With PBE+D3, we obtain for cuprite (red copper oxide) a volume of 13 Å³/atom. Experimentally, it has a volume of 12.96 Å³/atom (diffraction).